DFT results

We ran PBEsol on Ta2Nb5V5 in P2/m (1 + 1 superlattice) and found that its V/N is 15.8 A^3/atom.
We ran PBEsol on Co8FeAg in P2/c (2 + 2 superlattice) and found that its V/N is 11.2 A^3/atom.
When ordered TiSe0.5S0.5 in P-6m2 (1 + 1 superlattice) is calculated with GFN1-xTB (tight binding), the V/N is 16.9 A^3/atom.
We ran SevenNet-0 (machine-learned potential) on YBiO3 in P-3m1 (2 + 2 superlattice) and found that its V/N is 14.8 A^3/atom.
When GeSi3 in I-42d is calculated with PBEsol, the V/N is 20.6 A^3/atom.
We ran PBEsol on Mo2Fe3Co2Ni3 in Pm (1 + 1 superlattice) and found that its V/N is 11.4 A^3/atom.
When CsRbZn2SbP in P-3m1 (2 + 2 superlattice) is calculated with PET-OMat-S (machine-learned potential), the V/N is 32.4 A^3/atom.
We ran HSE06 on CdHgTe2 in P3m1 (2 + 2 superlattice) and found that its V/N is 35.4 A^3/atom.
When Ca2Ni3CuSi2 in P3m1 is calculated with r²SCAN, the V/N is 17.0 A^3/atom.
When magnesium sesquicarbide (Mg2C3) in C2/m is calculated with HSE06, the V/N is 10.8 A^3/atom.
We ran PBEsol on SrY2H8 in P4/mmm and found that its V/N is 14.3 A^3/atom.
When YErPd2As2P2 in P4mm (1 + 1 superlattice) is calculated with MACE-MPA-0 (machine-learned potential), the V/N is 18.8 A^3/atom.
We ran MACE-MPA-0 (machine-learned potential) on TiNbCoNiCu2 in P3m1 (1 + 1 superlattice) and found that its V/N is 13.3 A^3/atom.
We ran PBEsol on WB2 in R-3m and found that its V/N is 9.1 A^3/atom. When WB2 (P6/mmm) is measured, the volume is 8.03 Å³/atom (diffraction).
When Nb2Co3Ru in R-3m is calculated with PBEsol, the V/N is 12.9 A^3/atom.
When Ir4In3Pb3 in P2/c (2 + 2 superlattice) is calculated with HSE06, the V/N is 20.5 A^3/atom.